Computed values

Compound  Space group  System  Theory  Remark  Result  lab value
monoclinic ZnThBr6  C2/m  -  r2SCAN+D3(BJ)  -  calculated VBM–CBM gap 3.21 eV  -
orthorhombic Hf8TeSeS2  Imm2  -  DFT-r2SCAN  -  density 11.32 g/cc; average nearest-neighbor distance 2.730 Å; lattice parameter along the a axis 3.436 Å; lattice constant b 24.34 Å; c-axis lattice parameter 5.959 Å; mean interatomic distance between selenium and its 6 nearest neighbouring atoms 2.803 Å  -
triclinic TaMoS4  P1  -  optB86b-vdW  -  calculated VBM–CBM gap 0.00 eV  -
ThTeF2  Pmmn  -1.6% uniaxial strain along [001]  OFR2  -  E(ε) − E(0) 1.310 meV per atom; uniaxial stress (tension positive) -1.294 GPa  -
trigonal In2CH2  P-3m1  -  r2SCAN0  -  calculated Eg (direct) 2.730 eV  -
orthorhombic Ti4N3O  Cmmm  on the lattice of Zr4N3O  DFT-r2SCAN  -  DOS within ~0.2 eV of EF 0.477 states/eV per atom  -
tetragonal AlBSb2  P-4m2  -  DFT-PBEsol  -  calculated VBM–CBM gap 0.00 eV  -
trigonal Cu3AuInSn  P3m1  -  r2SCAN+SOC  doubtful: it includes the strain energy of another functional's geometry  formation enthalpy 0.08 eV per atom  -
rhombohedral CaBi2ZrO6  R3  -  DFT (LDA)  -  bulk modulus K 106 GPa  -
orthorhombic Hf3Rh6Zn2Ga  Immm  at 5 GPa  DFT-HSE06  -  calculated VBM–CBM gap 0.00 eV  -
1T-TaSe2  P-3m1  -  HSE06+D3(BJ)  -  cell volume per atom 20.2 Å³ per atom  TaSe2 (P63/mmc): volume 21.75 Å³/atom (diffraction)
rhombohedral MgZnSe2  R3m  +1.5% biaxial strain in the (0001) plane  SOGGA11-X  -  calculated Eg (direct) 4.360 eV  -
monoclinic Hg3S2Se  C2/c  -  rev-vdW-DF2  -  lowest optical-branch frequency at the BZ center (negative for an imaginary mode) -25.22 cm-1  -
monoclinic HgZn3TeSe3  Pm  -  Stillinger-Weber (force field)  -  arithmetic mean of the Voigt and Reuss shear moduli 27.45 GPa; E_VRH 72.29 GPa; Voigt-Reuss-Hill Poisson ratio ν_VRH 0.317; vL (polycrystal) 4.058 km s⁻¹; transverse sound velocity vt of the polycrystalline aggregate 2.102 km s⁻¹; Debye temperature from elastic constants 238.2 K  -
rhombohedral lanthanum chromium oxide  -  -  MACE-MPA-0 (machine-learned potential)  not the ground state  highest zone-center phonon frequency of the computed cell 640.3 cm-1  -
tetragonal Cd2SnSiAs4  I-4  -  PET-OMAD-S (machine-learned potential)  -  bulk modulus K 58 GPa  -
TiO  P-62m  -  PET-MAD-S 1.6 (machine-learned potential)  -  lowest optical-branch frequency at the BZ center (negative for an imaginary mode) 275.6 cm-1  -
Cd3Hg5S6Se2  P3m1  -  MACE-MPA-0 (machine-learned potential)  -  cell volume per atom 27.8 Å³ per atom  -
BeGaAlTe4  I-4  +1.6% biaxial strain in the (001) plane, other dimensions held  DFT-r2SCAN  -  lowest optical-branch frequency at the BZ center (negative for an imaginary mode) 72.93 cm-1  -
tetragonal Cu2ZnHfSe4  I-42m  -  MACE-MPA-0 (machine-learned potential)  -  formation enthalpy -0.61 eV per atom  -
CaGaH5  P21  +2% biaxial strain in the (001) plane  DFT (LDA)  -  cell volume per atom 10.0 Å³ per atom  -
tetragonal KNaZrCl6  I-4  -  r2SCAN+D3(BJ)-ATM  -  formation enthalpy -2.21 eV per atom  -
tetragonal GdSnO  P4/nmm  -  DFT-HSE06  -  magnetization M 2.32 μB/atom  -
orthorhombic Cd3Hg2S4Te  Imm2  -3% biaxial strain in the (100) plane  evGW0@r2SCAN  -  calculated VBM–CBM gap 0.69 eV  -
Zr4C3N  Pm-3m  -  MS2  -  formation enthalpy -1.21 eV per atom  -
hexagonal SrPt2Ga3  P6/mmm  -  DFT-PBEsol  -  formation enthalpy -0.67 eV per atom  -
AuIn3As2Te2  P-4m2  at 4 GPa  PBEsol+D4  without LO-TO splitting  maximum zone-center phonon frequency (no LO-TO splitting) 234 cm-1  -
monoclinic HfZrPt2Se4Te4  C2/m  -  optB88-vdW  doubtful: it includes the strain energy of another functional's geometry  ΔH_mix relative to HfPtSe2Te2 (P-3m1) and ZrPtSe2Te2 (P-3m1) 0.185 meV per atom  -
HfTi2Ru3  P4/mmm  -  DFT-r2SCAN  -  formation enthalpy -0.83 eV per atom  -
tetragonal Ca3ZnN2O  P4/mmm  -  PET-OMAD-S (machine-learned potential)  -  elastic stiffness coefficient c44 42.10 GPa; Voigt-Reuss-Hill Poisson ratio ν_VRH 0.247; vL (polycrystal) 6.706 km s⁻¹; transverse sound velocity vt of the polycrystalline aggregate 3.886 km s⁻¹; Debye temperature from elastic constants 521.1 K  -
Ti2Ga  Immm  -  PBEsol+SOC  doubtful: it includes the strain energy of another functional's geometry  formation enthalpy -0.40 eV per atom  Ti2Ga (P63/mmc): formation enthalpy -117 kJ/mol (powder, 298 K, direct synthesis calorimetry)
hexagonal Mg3Rh2PtIn3  P-62m  -  DFT-HSE06  -  formation enthalpy -0.59 eV per atom  -